Simulation summary

Hg2Ge2PAs3 in C2, #5, -1% biaxial strain in the (001) plane; r²SCAN; volume: 24.3 Å³/atom
TiPt2Al in Fm-3m, #225; EAM (force field); volume: 16.3 Å³/atom
CoPd2PtNi4 in P4/mmm, #123; r²SCAN; volume: 12.5 Å³/atom
Ti6ZnGa in Pm-3, #200, +3% biaxial strain in the (001) plane; PET-OMat-S (machine-learned potential); volume: 17.0 Å³/atom
Sr2NaO2I in R-3m, #166; SevenNet-l3i5 (machine-learned potential); volume: 26.4 Å³/atom
BeCdGe2As4 in I-42m; r²SCAN; volume: 22.4 Å³/atom
ScCr5 in C2/m, #12; r²SCAN; volume: 12.7 Å³/atom
Ba3SrCo2O9 in P-3m1; r²SCAN; volume: 14.4 Å³/atom
Li2Lu2Pd2PbSi in R3m; PBEsol; volume: 17.0 Å³/atom
Ru11Si5 in Pm-3m, #221; HISS (remark: doubtful: the cell isn't fully relaxed); volume: 13.1 Å³/atom
Nb6GaSn in Pm-3; PBEsol; volume: 17.5 Å³/atom
double perovskite LiLa2NbO6; r2SCAN+D3(BJ); volume: 12.7 Å³/atom
Sr2Au6In in Fm-3m, #225; PET-MAD-S 1.6 (machine-learned potential); volume: 23.9 Å³/atom
As4SO7 in P-1, #2; HSE06+D3; volume: 17.5 Å³/atom
In3AlN4 in Cm, #8; PBEsol; volume: 14.1 Å³/atom
RbInBiH in P3m1; LDA; volume: 28.4 Å³/atom
Hg2Zn3Te5 in R3m, #160; PBEsol; volume: 30.5 Å³/atom
In4AlN5 in Cm, #8, -1% biaxial strain in the (001) plane; PET-OMat-S+D3(BJ) (machine-learned potential); volume: 14.4 Å³/atom
strontium peroxide in I4/mmm, #139, at 3 GPa; PET-OMAD-S (machine-learned potential); volume: 13.2 Å³/atom; vs experiment: SrO2 (I4/mmm) at ambient pressure: volume = 13.76 Å³/atom (diffraction)
CrP2 in P63/mmc; MS2; volume: 14.3 Å³/atom
TaIrSi in Pnma, #62; PET-MAD-S 1.6 (machine-learned potential); volume: 14.6 Å³/atom; vs experiment: volume = 14.64 Å³/atom (diffraction)
Mg4Rh2PtAu in R-3m, #166; r²SCAN; volume: 15.3 Å³/atom
C16H48Ge4Ga2P2 in P-1; rVV10; volume: 9.9 Å³/atom
Mn7Ge in Fm-3m; r²SCAN; volume: 15.2 Å³/atom